Calculated properties

monoclinic Li₄₇N₁₁Te₇ (Cm) / r²SCAN / density 2.74 g/cm³ / energy above competing phases 31 meV/atom / cohesive energy 2.88 eV/atom
triclinic Al₂Br₆Hg₅I₂ (P1̄) / HSE / computed least direct gap 1.62 eV
cubic cadmium(II) telluride (Pm3̄n) / r2SCAN+rVV10 / formation energy -0.36 eV/atom [experiment: CdTe (sphalerite, F-43m): formation enthalpy -24.3 kcal/mol]
tetragonal Cs₂CuH₆Na (I4/mmm) / HSE / computed least direct gap 2.66 eV
trigonal Hg₂MoSe₂ (P3̄m1) / HSEsol / computed band gap 0.00 eV
tetragonal zinc thioindate (I4̄2m) / r2SCAN+rVV10 / magnetic moment 0.00 μB/atom
cubic CrGeOs₂ (Fm3̄m) / r²SCAN / formation energy -0.02 eV/atom
CsReON2 (Pbcm) / r²SCAN / magnetic moment 0.00 μB/atom
tetragonal GaOs₂Sc₄Tl (I4/mmm) / r²SCAN / magnetic moment 0.00 μB/atom
trirutile cobalt(II) antimonate / r2SCAN+U / volume 11.3 Å³/atom [experiment: volume 11.14 Å³/atom (diffraction)]
trigonal Cd₂NaScTe₄ (P3̄m1) / r²SCAN / formation energy -0.95 eV/atom
Ni5O8 (R-3m) / r2SCAN+U / density 5.42 g/cm³ / states at Fermi level 0.31 per eV per atom
CeAuSn (F-43m) / r²SCAN / bulk modulus 76 GPa
orthorhombic F₈GeSc₂ (Imm2) / HSE / computed band gap 5.56 eV
monoclinic B₂Cu₂S₅Zn (Cm) / HSE / formation energy -0.49 eV/atom
B-type dipraseodymium trioxide / HSE (remark: 4f levels left out) / computed band gap 5.04 eV [experiment: Pr2O3 (phase not stated): band gap 3.9 eV]